We ran LAK on α-cesium chloride (+1.5% biaxial strain parallel to (001)) and found that its volume per atom is 36.1 Å³/atom. Measurements on unstrained CsCl (Pm-3m) find a volume of 35.04 Å³/atom (diffraction).
We ran LDA on BC₂N (No. 25) (+4.5% axial strain in the [010] direction) and found that its volume per atom is 6.0 Å³/atom.
When WMoSe4 (P-6m2) (+1.5% biaxial strain in the (0001) plane) is calculated with PBE+D3(BJ), the volume per atom is 20.2 Å³/atom.
When zinc metasilicate (No. 8) (+1% biaxial strain parallel to (001)) is calculated with rigid-ion Morse (force field), the volume per atom is 10.2 Å³/atom. Experiment gives unstrained ZnSiO3 (C2/c) a volume of 11.05 Å³/atom (diffraction).
We ran PET-MAD-S 1.6 (machine-learned potential) on AlCaLiP₂ (No. 47) (-0.75% biaxial strain parallel to (001)) and found that its volume per atom is 23.6 Å³/atom.
We ran PBEsol on nickel(II) sulfide (No. 225) (-0.5% biaxial strain parallel to (001)) and found that its volume per atom is 12.5 Å³/atom. Measurements on unstrained NiS (R3m) find a volume of 14.02 Å³/atom (diffraction).
We ran r2SCAN on RuMg (P4/mmm) and found that its volume per atom is 15.2 Å³/atom.
When L12 Ni₃Fe (No. 221) is calculated with PBEsol, the volume per atom is 10.6 Å³/atom. Experimentally, it has a volume of 11.14 Å³/atom (diffraction).
When LaSnAlTiO6 (F-43m) (+1% uniaxial strain along [111]) is calculated with MACE-MPA-0+D3(BJ) (machine-learned potential), the volume per atom is 11.5 Å³/atom.
We ran PET-OMat-S (machine-learned potential) on In (I4/mmm) and found that its volume per atom is 27.5 Å³/atom. As measured, it has a volume of 26.02 Å³/atom (diffraction).
We ran PBE+D3(BJ) on sodium tetrachloroindate (No. 166) (4.5 GPa) and found that its volume per atom is 21.6 Å³/atom.
When NiAl (P213) is calculated with r2SCAN, the volume per atom is 12.0 Å³/atom. Experimentally, NiAl (Pm-3m) has a volume of 11.96 Å³/atom (diffraction).
We ran optB88-vdW on 3R-tungsten disulfide (-2% biaxial strain parallel to (101̄0)) and found that its volume per atom is 17.7 Å³/atom. When unstrained WS2 (R3m) is measured, the volume is 17.74 Å³/atom (diffraction).
When In4Ga2P3As3 (Cm) is calculated with PET-OMat-S+D3(BJ) (machine-learned potential), the volume per atom is 25.1 Å³/atom.
When InGaNAs (Pm) (-0.5% uniaxial strain along [010]) is calculated with PET-OMat-S (machine-learned potential), the volume per atom is 19.3 Å³/atom.
We ran PBEsol on NbZrCN (No. 160) and found that its volume per atom is 11.5 Å³/atom.
When zirconium disulfide (No. 29) (+1.5% axial strain in the [100] direction) is calculated with r2SCAN, the volume per atom is 20.3 Å³/atom.
We ran optB88-vdW on Mo3ReS8 (P-6m2) and found that its volume per atom is 18.4 Å³/atom.
When Li2O (Fm-3m) is calculated with WC, the volume per atom is 8.1 Å³/atom. When it is measured, the volume is 8.23 Å³/atom (diffraction).
When TiWO5 (I4mm) is calculated with PBE, the volume per atom is 17.7 Å³/atom.
We ran r2SCAN+rVV10 on HfPtS4 (P2/m) and found that its volume per atom is 20.6 Å³/atom.
When AgCu (P4/mmm) (+1.5% uniaxial strain along [001]) is calculated with PBEsol, the volume per atom is 14.1 Å³/atom.
We ran revPBE on B2 RuHf and found that its volume per atom is 17.4 Å³/atom. When it is measured, the volume is 16.77 Å³/atom (diffraction).
When Al₄Mo₃Ti₃ (No. 38) is calculated with PET-MAD-S 1.6 (machine-learned potential), the volume per atom is 15.8 Å³/atom.